DFT results

- monoclinic ordered W0.75Mo0.25S0.5Se1.5 in Pm, No. 6, +1.5% [010] uniaxial strain: PBE+D3(BJ) unit-cell parameter a 5.602 Å, length of lattice vector b 3.293 Å, cell length c 12.60 Å, mass per unit volume 8.471 g/cm3, average nearest-neighbour interatomic distance 2.468 Å, min. Mo–1NN distance 2.405 Å
- TiVSi4 in Amm2, +2.4% biaxial strain in the (010) plane: DFT (PBEsol) unit-cell parameter a 3.637 Å, length of lattice vector b 3.394 Å, cell length c 13.33 Å, mass per unit volume 4.263 g/cm3, average nearest-neighbour interatomic distance 2.486 Å, min. Si–1NN distance 2.409 Å
- orthorhombic ordered SrHf0.5Ti0.5O3 in Amm2, No. 38, under biaxial strain of -1% in the (001) plane: DFT (PBEsol) unit-cell parameter a 7.841 Å, length of lattice vector b 5.638 Å, cell length c 5.784 Å, mass per unit volume 6.462 g/cm3, average nearest-neighbour interatomic distance 2.064 Å, min. Ti–1NN distance 1.855 Å
- trigonal PbSi5C5Sn in P3m1, No. 156, 4 GPa: rev-vdW-DF2 unit-cell parameter a 3.099 Å, cell length c 18.89 Å, mass per unit volume 5.562 g/cm3, average nearest-neighbour interatomic distance 1.992 Å, min. Pb–1NN distance 2.771 Å, maximum first-shell bond length around lead 3.099 Å
- ZnS in P3m1: DFT (PBE) unit-cell parameter a 3.849 Å, cell length c 25.17 Å, mass per unit volume 4.007 g/cm3, average nearest-neighbour interatomic distance 2.358 Å, smallest separation between any zinc atom and another atom 2.357 Å [measured: ZnS (phase not stated): density = 4.088 g/cm³ (single crystal, 300 K)]
- hexagonal ordered GaSe0.5S0.5 in P-6m2, No. 187: PBE+D3(BJ) unit-cell parameter a 3.692 Å, cell length c 15.71 Å, mass per unit volume 4.486 g/cm3, average nearest-neighbour interatomic distance 2.416 Å, min. S–1NN distance 2.380 Å, maximum first-shell bond length around sulfur 2.380 Å
- orthorhombic In2AlAsSb2 in Imm2, No. 44: DFT (PBEsol) unit-cell parameter a 4.403 Å, length of lattice vector b 4.434 Å, cell length c 18.71 Å, mass per unit volume 5.228 g/cm3, average nearest-neighbour interatomic distance 2.665 Å
- AlSb in F-43m, +1% uniaxial strain along [111]: DFT (PBEsol) unit-cell parameter a 6.180 Å, mass per unit volume 4.186 g/cm3, average nearest-neighbour interatomic distance 2.673 Å, min. Sb–1NN distance 2.673 Å, maximum first-shell bond length around antimony 2.685 Å, average lateral strain -0.217 % [measured: unstrained AlSb (F-43m): density = 4.26 g/cm³ (300 K); unstrained AlSb (sphalerite, F-43m): a = 6.136 Å (298 K)]
- monoclinic TiSiN2O in Cc, No. 9, under biaxial strain of +1.2% in the (001) plane: DFT (PBEsol) unit-cell parameter a 9.657 Å, length of lattice vector b 5.876 Å, cell length c 5.032 Å, mass per unit volume 2.790 g/cm3, average nearest-neighbour interatomic distance 1.716 Å, min. Si–1NN distance 1.642 Å
- trigonal InGaAlP3 in P3m1, No. 156, under biaxial strain of -1% in the (0001) plane: DFT (PBEsol) unit-cell parameter a 3.913 Å, cell length c 9.778 Å, mass per unit volume 3.900 g/cm3, average nearest-neighbour interatomic distance 2.381 Å, min. Al–1NN distance 2.350 Å, maximum first-shell bond length around aluminum 2.383 Å
- CsCdN3O6 in R3: DFT (PBEsol) unit-cell parameter a 7.714 Å, cell length c 9.368 Å, mass per unit volume 3.956 g/cm3, average nearest-neighbour interatomic distance 1.532 Å [measured: a = 7.72 Å (powder X-ray diffraction)]
- SnSiO4 in C2, +0.75% uniaxial strain along [010]: DFT (PBEsol) unit-cell parameter a 5.242 Å, length of lattice vector b 9.381 Å, cell length c 8.876 Å, mass per unit volume 3.208 g/cm3, average nearest-neighbour interatomic distance 1.700 Å, min. Sn–1NN distance 1.917 Å